Computed values

Calculations on rhombohedral CdMg6Se2Te5 (R3m) with MACE-MPA-0 (machine-learned potential) yield an elastic tensor component C44 of 11.04 GPa, a polycrystalline Poisson's ratio ν (Hill average) of 0.345, a speed of sound (longitudinal, polycrystalline) of 3.846 km/s, a polycrystalline transverse sound velocity of 1.870 km/s and a Debye temperature ΘD from the average sound velocity of 195.9 K. Calculations on trigonal ordered Nb0.5Ta0.5Al5 (P312) with PET-OMat-S (machine-learned potential) yield an elastic tensor component C44 of 92.38 GPa. With PET-OMAD-S (machine-learned potential), we obtain for trigonal Ga4Al2N5P (P3m1) an elastic tensor component C44 of 76.03 GPa, a polycrystalline Poisson's ratio ν (Hill average) of 0.281, a calculated Vickers hardness (empirical relation) of 12.18 GPa, a speed of sound (longitudinal, polycrystalline) of 7.344 km/s, a polycrystalline transverse sound velocity of 4.053 km/s and a Debye temperature ΘD from the average sound velocity of 583.6 K. Calculations on trigonal Al3P2As (P3m1) with GFN1-xTB (tight binding) yield an elastic tensor component C44 of 29.81 GPa, a polycrystalline Poisson's ratio ν (Hill average) of 0.286, a calculated Vickers hardness (empirical relation) of 5.214 GPa, a speed of sound (longitudinal, polycrystalline) of 6.406 km/s, a polycrystalline transverse sound velocity of 3.506 km/s and a Debye temperature ΘD from the average sound velocity of 418.8 K. Calculations on rhombohedral LaScAl2O6 (R3) with MACE-MPA-0+D3(BJ) (machine-learned potential) yield an elastic tensor component C44 of 94.59 GPa, a polycrystalline Poisson's ratio ν (Hill average) of 0.256, a speed of sound (longitudinal, polycrystalline) of 7.888 km/s, a polycrystalline transverse sound velocity of 4.521 km/s and a Debye temperature ΘD from the average sound velocity of 683.5 K. With PET-OMat-S (machine-learned potential), we obtain for hexagonal W6CdPbSe6 (P-6) an elastic tensor component C44 of 15.79 GPa. Calculations on HgMn2SeTe2 (P3m1) with SevenNet-l3i5 (machine-learned potential) (remark: not the ground state) yield an elastic tensor component C44 of 9.89 GPa. Calculations on trigonal ZnHgSeTe (P3m1) with PBE (remark: doubtful) yield an elastic tensor component C44 of 14.10 GPa, a polycrystalline Poisson's ratio ν (Hill average) of 0.330, a speed of sound (longitudinal, polycrystalline) of 3.153 km/s, a polycrystalline transverse sound velocity of 1.589 km/s and a Debye temperature ΘD from the average sound velocity of 170.0 K. Calculations on trigonal platinum disulphide (PtS2) (P-3m1) with PBE+D3(BJ) yield an elastic tensor component C44 of 50.91 GPa and a polycrystalline Poisson's ratio ν (Hill average) of 0.185. With PET-OMat-S (machine-learned potential), we obtain for trigonal TaVN2 (P3m1) an elastic tensor component C44 of 29.08 GPa, a polycrystalline Poisson's ratio ν (Hill average) of 0.426, a speed of sound (longitudinal, polycrystalline) of 5.478 km/s, a polycrystalline transverse sound velocity of 1.962 km/s and a Debye temperature ΘD from the average sound velocity of 289.1 K. Calculations on tetragonal Ca2FeVO6 (P4/mmm) with SevenNet-0 (machine-learned potential) yield an elastic tensor component C44 of 62.69 GPa, a polycrystalline Poisson's ratio ν (Hill average) of 0.288, a speed of sound (longitudinal, polycrystalline) of 7.683 km/s, a polycrystalline transverse sound velocity of 4.192 km/s and a Debye temperature ΘD from the average sound velocity of 617.3 K. Calculations on V (Im-3m) with LDA yield an elastic tensor component C44 of 9.61 GPa, a polycrystalline Poisson's ratio ν (Hill average) of 0.439, a speed of sound (longitudinal, polycrystalline) of 6.000 km/s, a polycrystalline transverse sound velocity of 1.984 km/s and a Debye temperature ΘD from the average sound velocity of 289.2 K. Experimentally, it has a C44 of 42.6 GPa (cubic, single crystal, 293 K), a Poisson's ratio of 0.365 (isotropic), a longitudinal speed of sound of 6.15 km/s, a transverse speed of sound of 2774 m/s (293 K) and a Debye temperature of 399 K (compiled low-temperature limit). Calculations on trigonal HfTiTaN3 (P3m1) with PET-OMAD-S (machine-learned potential) yield an elastic tensor component C44 of 196.5 GPa, a polycrystalline Poisson's ratio ν (Hill average) of 0.292, a speed of sound (longitudinal, polycrystalline) of 6.217 km/s, a polycrystalline transverse sound velocity of 3.369 km/s and a Debye temperature ΘD from the average sound velocity of 513.0 K. Calculations on tetragonal SnAl2HfO6 (P4/mmm) with MACE-MPA-0+D3(BJ) (machine-learned potential) yield an elastic tensor component C44 of 133.0 GPa, a polycrystalline Poisson's ratio ν (Hill average) of 0.249, a speed of sound (longitudinal, polycrystalline) of 7.020 km/s, a polycrystalline transverse sound velocity of 4.056 km/s and a Debye temperature ΘD from the average sound velocity of 619.0 K. Calculations on RuO2 (P42/mnm) with PET-MAD-S 1.6 (machine-learned potential) yield an elastic tensor component C44 of 120.1 GPa and a polycrystalline Poisson's ratio ν (Hill average) of 0.306. Calculations on tetragonal ordered Sn0.25Si0.25Ge0.5 (P-4m2) with PBEsol yield an elastic tensor component C44 of 49.10 GPa, a polycrystalline Poisson's ratio ν (Hill average) of 0.241, a calculated Vickers hardness (empirical relation) of 6.043 GPa, a speed of sound (longitudinal, polycrystalline) of 4.880 km/s, a polycrystalline transverse sound velocity of 2.851 km/s and a Debye temperature ΘD from the average sound velocity of 323.6 K.